Calculated properties

[GGA-PBE] rhodochrosite (MnCO3): local spin moment on Mn = 4.21 μ_B [experiment: ordered moment = 5 μB (calcite, for Mn)]
[rVV10] lanthanum silicide La5Si3 (space group I4/mcm, tetragonal): volume per atom = 28 Å³/atom [experiment: volume = 28.05 Å³/atom (diffraction)]
[r²SCAN+U] cochromite (CoCr2O4): length of lattice vector a = 8.351 Å [experiment: a = 8.32 Å (spinel)]
[revPBE+D3] zinc-blende ZnSe: aggregate shear modulus = 26.7 GPa, isotropic Young's modulus = 70.4 GPa, isotropic Poisson's ratio = 0.320, single-crystal elastic constant C11 = 86.1 GPa, single-crystal elastic constant C12 = 54.6 GPa, single-crystal elastic constant C13 = 54.6 GPa [experiment: shear modulus = 29.1 GPa, Young's modulus = 66 GPa (single crystal), Poisson's ratio = 0.28 (sphalerite, CVD material), C11 = 82.6 GPa (298 K), C12 = 50.6 GPa (298 K)]
[HSE06+D3] cubic SiP2O7 (space group Pa-3, cubic): volume per atom = 11 Å³/atom [experiment: SiP2O7 (P21/c): volume = 11.01 Å³/atom (diffraction)]
[G0W0 and the Wannier-Mott model, for the lowest exciton, which may be dark or indirect] barium thorium selenide Ba3ThSe7 (space group Imm2, orthorhombic), based on the r²SCAN-rVV10 crystal structure (remark: with the binding by the Wannier–Mott model): calculated optical energy gap = 2.17 eV
[SCAN] alpha-Na3AlF6: volume per atom = 11 Å³/atom [experiment: volume = 11.79 Å³/atom (295 K, diffraction)]
[r²SCAN0] Fe3Al2Si4 (space group Cmcm): magnetization M = 0.1 Bohr magnetons per atom
[HSEsol] CsTa3O6(SeO3)2 (space group P-3m1, trigonal): formation energy per atom = -2.3 eV per atom
[PBE+D3] portlandite (Ca(OH)2): formation energy per atom = -2.0 eV per atom [experiment: formation enthalpy = -986.09 kJ/mol, or -2.044 eV/atom (portlandite, 298 K)]
[GGA-PBEsol] B1 LaS: single-crystal elastic constant C33 = 220 GPa, single-crystal elastic constant C44 = 22.5 GPa, single-crystal elastic constant C66 = 22.5 GPa
[revPBE+D3] Li3NiCoMnO6 (space group C2, monoclinic): highest Γ phonon frequency (with NAC) = 642 cm-1
[DFT-LDA] zinc-blende CdTe: formation energy per atom = -0.4 eV per atom [experiment: formation enthalpy = -100 kJ/mol (β)]
[r²SCAN+rVV10] rock-salt TaC: volume per atom = 11 Å³/atom [experiment: volume = 11.04 Å³/atom (diffraction)]
[BEEF-vdW] Ti2GaN (space group P63/mmc): length of lattice vector a = 3.015 Å, c-axis lattice parameter = 13.362 Å [experiment: a = 3.003 Å (hexagonal)]
[vdW-DF2] HgSO4 (space group Pmn21): length of lattice vector a = 6.785 Å, lattice constant b = 4.959 Å, c-axis lattice parameter = 5.018 Å [experiment: a = 6.581, b = 4.785, c = 4.821 Å (diffraction, on the paper's own axes)]
[revTPSS] intermetallic Ce3Pd3Bi4 (space group I-43d, cubic): magnetization M = 0.0 Bohr magnetons per atom
[revTPSS] cubic perovskite KTaO3 (remark: without LO-TO splitting): highest optical phonon frequency at Γ = 527 cm-1 [experiment: highest zone-centre phonon = 543 cm⁻¹ (powder, 300 K, infrared reflectivity)]
[r²SCAN+rVV10] C15 ZrMo2 (space group Fd-3m, cubic): formation energy per atom = -0.1 eV per atom [experiment: formation enthalpy = -17.4 kJ/mol, or -0.06011 eV/atom (powder, high-temperature direct synthesis calorimetry)]
[r²SCAN0] KBaB5O9 (space group P21/c, monoclinic): calculated Eg^dir = 7.83 eV
[r²SCAN+rVV10] A15 V3Ir: longitudinal elastic wave velocity = 6.45 km/s, transverse elastic wave velocity = 3.58 km/s, characteristic Debye temperature Θ = 498 K [experiment: Debye temperature = 445 K (A15)]
[GGA-PBEsol] thallium telluride Tl2Te (space group C2/c, monoclinic): volume per atom = 32 Å³/atom [experiment: volume = 32.68 Å³/atom (293 K, diffraction)]
[vdW-DF2] hcp Co: aggregate shear modulus = 81.6 GPa, isotropic Young's modulus = 212 GPa, isotropic Poisson's ratio = 0.300, single-crystal elastic constant C11 = 289 GPa, single-crystal elastic constant C12 = 142 GPa, single-crystal elastic constant C13 = 100 GPa [experiment: shear modulus = 80 GPa (298 K), Young's modulus = 207 GPa (hcp), Poisson's ratio = 0.32 (α (hexagonal)), C11 = 307 GPa (hcp), C12 = 165 GPa (hcp, single crystal, 298 K, adiabatic), C13 = 102.7 GPa (single crystal, 300 K)]
[AM05] rock-salt RbI (space group Fm-3m, cubic): longitudinal elastic wave velocity = 2.11 km/s, transverse elastic wave velocity = 1.18 km/s, characteristic Debye temperature Θ = 102 K [experiment: longitudinal speed of sound = 2.231 km/s (NaCl structure, polycrystal, derived from elastic constants and density, VRH average), transverse speed of sound = 1.198 km/s (298 K), Debye temperature = 115 K (NaCl type)]